First-principles data

Q: What does vdW-DF give for orthorhombic VAsCl (Amm2) (-1.5% biaxial strain parallel to (100))?
A: The magnetic moment per atom is 0.02 Bohr magnetons per atom.

Q: What does r²SCAN+rVV10 give for trigonal VAsBr (P3m1)?
A: The magnetic moment per atom is 0.34 Bohr magnetons per atom.

Task: estimate the PBE+U result for orthorhombic NaLa₄FeO₈ (Cmmm).
Answer: magnetic moment per atom 0.00 Bohr magnetons per atom

Q: What does PBEsol give for orthorhombic Cs₂CoSe₂ (Ibam) (remark: not the ground state)?
A: The magnetic moment per atom is 0.60 Bohr magnetons per atom.

Task: estimate the PBEsol result for tetragonal Fe₂Co₂PtNi₃ (P4mm) (-3% [001] uniaxial strain).
Answer: magnetic moment per atom 1.40 Bohr magnetons per atom

Task: estimate the LDA result for PaBr4 (I41/amd).
Answer: magnetic moment per atom 0.20 Bohr magnetons per atom

Task: estimate the PBEsol result for LuDyFe4 (F-43m).
Answer: magnetic moment per atom 0.12 Bohr magnetons per atom

Q: What does LDA give for La2Mn3AuSi4 (P-4m2) (remark: doubtful)?
A: The magnetic moment per atom is 0.54 Bohr magnetons per atom.

Task: estimate the r2SCAN result for CrVO4-type PVO₄ (-2.25% biaxial strain in (001), no Poisson relaxation).
Answer: magnetic moment per atom 0.33 Bohr magnetons per atom

Experimentally, MnRhNiSn (L2_1 Heusler, Fm-3m) has a saturation moment per atom of 1.01 μB.
Task: estimate the PBE result for MnRhNiSn (F-43m).
Answer: magnetic moment per atom 1.07 Bohr magnetons per atom

Q: What does r²SCAN+rVV10 give for cubic CoCuNiSn (F4̄3m)?
A: The magnetic moment per atom is 0.43 Bohr magnetons per atom.

As measured, unstrained CrTe2 (P-3m1) has a saturation moment per atom of 0.5667 μB.
Q: What does rVV10 give for 1T-CrTe₂ (lattice parameters set to RhTe₂ values)?
A: The magnetic moment per atom is 0.86 Bohr magnetons per atom.